Calculated properties

Q: What does BLYP give for Ge2N2O (Cmc2_1, no. 36) (-2% [010] uniaxial strain)?
A: The energy relative to the unstrained cell is 2.375 meV/atom and the uniaxial stress, positive in tension is -2.524 GPa.

In the lab, AgCNS (C2/c) shows a band gap of 3.4 eV (powder, nanostructure, diffuse reflectance).
Q: What does r2SCAN meta-GGA give for monoclinic AgCNS (8 GPa)?
A: The calculated band gap is 2.2 eV.

Task: estimate the DFT-LDA result for In3BN4 (P-43m) (at 6 GPa).
Answer: density of states within about 0.2 eV of the Fermi level 0.029 states/eV per atom

Task: estimate the PET-OMAD-S (machine-learned potential) result for HgSnSe (Cmme) (at 3 GPa).
Answer: volume 24 Å³/atom

Task: estimate the DFT (PBEsol) result for Ta4C2PS (P-6m2) (on the lattice of V4C2PS).
Answer: density of states within about 0.2 eV of the Fermi level 0.336 states/eV per atom

Q: What does HSE12s give for Co2RuNb (P4/mmm, no. 123) (in the unit cell of VRuCo2)?
A: The calculated band gap is 0.0 eV.

Q: What does DFT (PBEsol) give for CaInAlTe4 (P4/nbm)?
A: The formation energy is -0.7 eV/atom.

Q: What does DFT (PBEsol) give for La2Ag2SiAl (P3m1, no. 156)?
A: The volume is 24 Å³/atom.

Task: estimate the PET-OMat-S (machine-learned potential) result for PbMn4Ca2Ge3 (Amm2, no. 38).
Answer: volume 19 Å³/atom

Task: estimate the PET-OMAD-S (machine-learned potential) result for Zn7MgS7Se (P3m1, no. 156).
Answer: formation energy -0.9 eV/atom

Q: What does HISS give for V2Mo4C3 (P31m, no. 157)?
A: The volume is 12 Å³/atom.

Q: What does rSCAN give for GaCuPdIr (F-43m, no. 216) (-1% biaxial strain parallel to (001))?
A: The density of states within about 0.2 eV of the Fermi level is 0.325 states/eV per atom, the mean Fermi velocity is 6.058 10⁵ m/s, the energy relative to the unstrained cell is 1.605 meV/atom and the mean in-plane stress, positive in tension is -1.818 GPa.